r2SCAN gives the 193Ir Mössbauer spectrum of Ir₄ZrY₂Ge₃ [#115] a site-averaged isomer shift δIS (rel. to Ir metal) of 0.39 mm/s.
r2SCAN gives Pt₇Sb [#225] a Pt 5d partial density of states at the Fermi level per eV per Pt atom of 1.25, a Sb 5s partial density of states at the Fermi level per eV per Sb atom of 0.047 and a Sb 5p partial density of states at the Fermi level per eV per Sb atom of 0.22.
r2SCAN gives CdHf₂ [#139] (remark: metallic, and in good metals electrons carry most of the heat) a K/G of 1.97, a vl of 3.62 km s⁻¹, a transverse elastic wave velocity vt of 1.99 km s⁻¹, an average sound speed v_avg of 2.22 km s⁻¹, a Debye temperature (ΘD) of 237 K and a κ_min of 0.54 W/mK.
r2SCAN gives Nb6P2N [C2/m] an unscreened intraband plasma energy of 4.11 eV, a minimum Drude plasma frequency over polarization directions of 3.86 eV, a lowest plasmon energy of 20.74 eV, a solar absorptance at zero transmittance of 40 %, a luminous transmittance of a 10 nm thick film of 18 % and a hyperbolic window width of 0.00 eV.
r²SCAN+rVV10 gives GaRhCaSr [#160] a density of states at the Fermi level of 0.68 per eV per atom.
r2SCAN predicts that SrCaSnP₂O₈ [#11] has a m*_DOS,h of 17 m_e, an effective density of states in the valence band at 300 K of 1.8e+21 per cm³ and an energy separation between the two highest valence bands of 0.00 eV.
r2SCAN gives BiSc₄S₂ [#63] a stiffness coefficient c44 of 41.2 GPa, a stiffness coefficient c55 of 49.3 GPa and a stiffness coefficient c66 of 70.1 GPa.
r2SCAN predicts that antiperovskite CuFe₃N has a d(log moment)/d(log volume) of 0.53 and a B of 196 GPa.
r²SCAN+U shifted to the HSE06 gap predicts that CrCoNiO₄ [#76] has a threshold energy for direct absorption of 1 per micrometer of 3.28 eV, a computed onset energy in excess of the band gap Eg of 0.12 eV, a threshold energy for direct absorption of 10 per micrometer of 3.67 eV, a direct-transition absorption coefficient α(589 nm) of 0.00 per μm and an ideal solar conversion efficiency of a 0.5 micron thick PV cell without phonon-assisted absorption of 2.3 %.
r2SCAN gives SnGa₂Ca₂ [#65] an ε1 at 633 nm of -3.1 and an Im(ε) at 633 nm of 14.
r2SCAN gives Ag₂PtSc [#139] a reflectivity for light of wavelength 450 nm of 51 %, a reflectivity for light of wavelength 550 nm of 49 %, a reflectivity for light of wavelength 633 nm of 50 % and a reflectivity for light of wavelength 650 nm of 50 %.
r²SCAN+rVV10 gives TbLa₂K₃Se₆ [#12] an a-axis hole effective mass of 0.73 m_e, a mh* along b of 0.74 m_e and an effective mass of holes along c* of 3.0 m_e.
r²SCAN+rVV10 predicts that C8H14S4 [P-1] has a formation energy relative to the convex hull of 91 meV atom⁻¹, an energy of cohesion of 4.19 eV per atom and a crystal density of 1.53 g/cc.
r2SCAN gives NiPt3Cu12 [P4/mmm] an average Ni Bader charge of -0.06 e, an average Pt Bader charge of -0.69 e and an average Cu Bader charge of 0.18 e.
r2SCAN predicts that Ga₃Rh₄Hf [#123] has a mean imaginary part of the interband dielectric function from 800 to 2500 nm of 21.
Measurements on Zn2TiO4 (alloy, Fd-3m) find a bulk modulus of 162 GPa (synchrotron XRD in a diamond-anvil cell). Measurements on Zn2TiO4 (spinel, Fd-3m) find a density of 5.32 g/cm³ (X-ray density). r2SCAN gives Zn2TiO4 [Imma] a shear modulus μ of 65.2 GPa, an elastic modulus of 174 GPa, a Poisson coefficient of 0.34, a crystal density of 5.34 g/cc, a B of 176 GPa and a universal anisotropic index of 0.85.
r2SCAN gives Sm9Ga4 [I4/m] a hyperbolic window width of 0.00 eV and a mean imaginary part of the interband dielectric function from 800 to 2500 nm of 33.
r2SCAN gives Sr2LaIrO6 [C2/m] an unsigned on-site spin magnetic moment (Ir, w/ SOC) of 0.74 μB.
r2SCAN gives Ni₅Co₂Cr [#55] a magnitude of e²qQ/h at the Co site of 47.5 MHz and a highest nuclear quadrupole resonance frequency of cobalt of 10.1 MHz.
r2SCAN predicts that Rh4GeSi3 [Pm] has a stiffness coefficient c44 of 112 GPa, a stiffness coefficient c55 of 115 GPa, a stiffness coefficient c66 of 95.1 GPa, a stiffness coefficient c15 of -3.7 GPa, a stiffness coefficient c25 of -0.4 GPa and a stiffness coefficient c35 of 6.0 GPa.
r2SCAN gives Ga₂CuCr [#123] a number of 3d electrons per chromium atom in filled states of 5.2, a mean energy of the filled chromium 3d states measured from the Fermi level of -2.05 eV, a number of 3d electrons per copper atom in filled states of 9.7, a mean energy of the filled copper 3d states measured from the Fermi level of -3.49 eV, a number of 4s electrons per gallium atom in filled states of 1.1 and a mean energy of the filled gallium 4s states measured from the Fermi level of -7.21 eV.
r²SCAN+rVV10 predicts that PtTa₂Te₆ [#12] has an ε2 at 3 eV excluding the intraband (Drude) term of 12 and an ε2 at 5 eV excluding the intraband (Drude) term of 10.
In the lab, KOs2O6 (Fd-3m) shows a bulk modulus of 154 GPa (295 K, synchrotron powder XRD in a diamond anvil cell to 32.5 GPa). r2SCAN predicts that KOs2O6 [P-1] has a d(log moment)/d(log volume) of -0.07 and a B of 89.6 GPa.
r2SCAN gives Au₂SrO₄ [#88] a pressure coefficient of the band gap dE_g/dP of 14.7 meV/GPa, a computed dE_g/d ln V of -1.54 eV, a computed dE_g^dir/d ln V of -1.82 eV and a B of 105 GPa.
r²SCAN+rVV10 gives N₂H₆Cl₂ [#205] a conduction-band effective mass of 0.73 m_e.
r²SCAN+rVV10 predicts that Bi₃SeBr₇ [#156] has an electron density-of-states effective mass of 0.68 m_e, an effective density of states in the conduction band at 300 K of 1.4e+19 per cm³, a gap to the next-higher conduction band of 0.51 eV, an effective mass of holes of 3.4 m_e, a m*_DOS,h of 7.7 m_e and an effective density of states in the valence band at 300 K of 5.3e+20 per cm³.
r2SCAN predicts that Zn₄Au₅ [#193] has an ε1 at 633 nm of -18 and an Im(ε) at 633 nm of 14.
r2SCAN predicts that LiRbCN₂ [#13] has an E_f of -0.62 eV per atom.
HSE06 gives InMnCsF₆ [#74] a computed band-gap energy of 3.51 eV.
r²SCAN+rVV10 gives C4H2KN5O6 [P21/c] a stiffness coefficient c44 of 9.3 GPa, a stiffness coefficient c55 of 14.2 GPa, a stiffness coefficient c66 of 5.7 GPa, a stiffness coefficient c15 of 3.7 GPa, a stiffness coefficient c25 of -1.2 GPa and a stiffness coefficient c35 of -0.6 GPa.
r2SCAN gives Y2Cu2Al [Immm] a (ρλ)_max (worst transport axis) of 18.6 ×10⁻¹⁶ Ω m² and a transport spin polarization Pt of -7 %.
r2SCAN gives WZn₂MgO₆ [#146] an energy separation between the two highest valence bands of 0.00 eV.